Computed values

When ZrVN₂ in R3̄m, no. 166 (P = 6 GPa) is calculated with DFT (r2SCAN), the volume strain εV is -2.047 %. We ran MACE-MPA-0 (machine-learned potential) on MoFe₂Al in I4/mmm, no. 139 (under biaxial strain of +2.25% in the (001) plane) and found that its volume per atom is 12.8 Å^3/atom. We ran DFT-PBE on CsTlF₃ in Fm3̄m, no. 225 (+1.6% biaxial strain parallel to (110), zero out-of-plane strain) and found that its total energy per atom referenced to zero strain is 1.285 meV atom⁻¹ and its average in-plane stress (tensile positive) is 0.902 GPa. We ran PBE+D3(BJ) on SbNbAs₂Cl₂ in P3m1, no. 156 and found that its volume per atom is 22.5 Å^3/atom. We ran RPBE on BaSnHf2O6 in Pmm2 (+1.6% biaxial strain in the (001) plane) (remark: doubtful) and found that its conduction-band effective mass is 0.90 mₑ. When wurtzite ZnS (under uniaxial strain of +3% in the [11̄00] direction) is calculated with DFT (LDA), the conduction-band effective mass is 0.17 mₑ. As measured, unstrained ZnS (P63mc) has an electron mass of 0.28 m_e (experimental value quoted from Madelung's 1992 compilation). We ran PET-OMat-S (machine-learned potential) on LuRhCo in Imma, no. 74 (under biaxial strain of +3% in the (001) plane) and found that its volume per atom is 16.3 Å^3/atom. We ran DFT-PBEsol on a freestanding sheet of HfTi₂Se₆ (uniaxial ΔL/L0 = +2.4% along the in-plane direction orthogonal to a shortest lattice vector) and found that its nearest-neighbor distance averaged over all atoms is 2.561 Å, its thickness d from the bottommost to the topmost atom is 3.096 Å, its shortest Hf–X distance (X in the first shell) is 2.625 Å, its d_max from Hf to its first coordination shell is 2.644 Å and its in-plane transverse strain is -0.586 %. When Mg₁₀TlPb in C2, no. 5 is calculated with DFT-PBE, the theoretical band gap is 0.00 eV. We ran DFT-PBEsol on TaNb4N5 in Amm2 (+0.8% biaxial strain in the (010) plane) and found that its d_max from Ta to its first coordination shell is 2.217 Å and its lattice strain perpendicular to the (010) planes is -0.489 %. We ran r2SCAN+D3(BJ) on Hf3Ta2Se8Te2 in P3m1 (at 0.5 GPa) and found that its lattice parameter a is 3.665 Å, its lattice parameter c is 31.48 Å, its density is 8.090 g/cm^3, its nearest-neighbor distance averaged over all atoms is 2.658 Å, its shortest Ta–X distance (X in the first shell) is 2.624 Å and its d_max from Ta to its first coordination shell is 2.625 Å. When SiSn in Fmmm, no. 69 is calculated with AM05, the frequency of the lowest Γ-point optical mode (negative values denote imaginary frequencies) is 45.48 cm-1.